Calculated properties

Q: What does HSE06 give for MgAl₂Se₄ (space group R3̄m)?
A: The formation energy from the elements is -1.11 eV/atom.

Q: What does r2SCAN give for GdPtGeH (space group P6̄m2)?
A: The formation energy from the elements is -0.90 eV/atom.

Task: estimate the PBE result for Mo₃Ni₆Cu (space group Pmmm).
Answer: incompressibility 219 GPa

Task: estimate the r2SCAN result for ScMg5Cu3 (space group C222).
Answer: cell volume per atom 18.1 Å^3/atom

Task: estimate the PBE result for K4CaEuTe4 (space group I222).
Answer: maximum on-site magnetic moment 6.86 Bohr magnetons, saturation magnetization 0.18 T and E(lowest non-FM order) − E(FM) 0.0 meV per magnetic atom

Task: estimate the r2SCAN result for CsRbPtAs₂ (space group Cmcm).
Answer: calculated E_gap 0.76 eV

Q: What does r²SCAN+rVV10 give for Ca₂OCl₂ (space group P3̄m1)?
A: The crystal density is 2.66 g/cm³, the decomposition energy (negative if stable) is 169 meV atom⁻¹ and the atomisation energy per atom is 4.83 eV/atom.

Q: What does r²SCAN+U give for V₂O(PO₄) (space group I4₁/amd)?
A: The maximum on-site magnetic moment is 1.92 Bohr magnetons, the saturation magnetization is 0.65 T and the modulus of the electron spin polarization P(EF) is 100 %.
In the lab, V2O(PO4) (C2/c) shows an ordered moment of 1.4 μB (single crystal, for V, 4 K, single-crystal neutron diffraction). In the lab, VP0.5O2.5 (alloy, C2/c) shows a saturation moment per atom of 0.0775 μB (2 K, magnetisation).

Q: What does r²SCAN+rVV10 give for (As₄S₄)₂(SCl₂) (space group P1)?
A: The crystal density is 3.15 g/cm³, the decomposition energy (negative if stable) is 122 meV atom⁻¹ and the atomisation energy per atom is 3.03 eV/atom.

Task: estimate the r2SCAN result for MgNi11 (space group Immm).
Answer: maximum on-site magnetic moment 0.89 Bohr magnetons, saturation magnetization 0.65 T, modulus of the electron spin polarization P(EF) 69 % and E(lowest non-FM order) − E(FM) 47 meV per magnetic atom

Task: estimate the PBE0 result for Th₃O₄F₄ (space group Cmmm).
Answer: magnetic moment per atom 0.00 Bohr magnetons per atom

Task: estimate the HSE06 result for Ag₂WO₄ (space group Pbam).
Answer: calculated E_gap 1.80 eV
As measured, Ag2WO4 (Fd-3m) has a band gap of 3.21 eV (powder, diffuse reflectance).

Task: estimate the r²SCAN+rVV10 result for MgS (space group F-43m).
Answer: crystal density 2.08 g/cm³, decomposition energy (negative if stable) 58 meV atom⁻¹ and atomisation energy per atom 4.09 eV/atom
Experimentally, MgS (Fm-3m) has a density of 2.68 g/cm³ (pycnometry) and a cohesive energy of 739 kJ/mol (heats of formation).

Task: estimate the r2SCAN result for NaZnPO4 (space group C2).
Answer: crystal density 3.52 g/cm³, decomposition energy (negative if stable) 69 meV atom⁻¹ and atomisation energy per atom 4.68 eV/atom

Task: estimate the PBE result for CrVO₃ (space group C2/c).
Answer: formation energy from the elements -2.00 eV/atom

Task: estimate the HSE06 result for AcSiO₂N (space group Cmc2₁).
Answer: calculated smallest direct gap 4.04 eV, crystal density 6.92 g/cm³ and decomposition energy (negative if stable) 69 meV atom⁻¹

Task: estimate the r2SCAN result for LiPt2Ga (space group Fm-3m).
Answer: crystal density 14.35 g/cm³, atomisation energy per atom 4.70 eV/atom and density of states at the Fermi level 0.51 per eV per atom

Task: estimate the r2SCAN result for Sm₁₂Sc₁₄Pt₇ (space group Fm3̄) (remark: 4f moments left out; the magnetic order is undecided).
Answer: maximum on-site magnetic moment 1.10 Bohr magnetons, saturation magnetization 0.05 T and modulus of the electron spin polarization P(EF) 13 %

Task: estimate the r2SCAN result for ordered MnTe₀.₅Se₀.₅ (space group R3̄m).
Answer: maximum on-site magnetic moment 4.35 Bohr magnetons, saturation magnetization 0.00 T and E(lowest non-FM order) − E(FM) -95 meV per magnetic atom

Q: What does PBE give for ZnI3Br (space group I4122)?
A: The crystal density is 1.08 g/cm³, the decomposition energy (negative if stable) is 7 meV atom⁻¹ and the atomisation energy per atom is 1.74 eV/atom.

Task: estimate the r2SCAN result for PaAl₂ (space group P6₃/mmc) (remark: the magnetic order is undecided).
Answer: magnetic moment per atom 0.25 Bohr magnetons per atom

Task: estimate the r2SCAN result for KPtO₂ (space group P2/m).
Answer: formation energy from the elements -1.05 eV/atom

Q: What does r²SCAN+U give for NiFeIO₆ (space group P4₂nm)?
A: The maximum on-site magnetic moment is 4.00 Bohr magnetons, the saturation magnetization is 0.36 T and the E(lowest non-FM order) − E(FM) is -41 meV per magnetic atom.

Task: estimate the r²SCAN+U result for Li₂FeAlO₄ (space group P2/m).
Answer: formation energy from the elements -2.46 eV/atom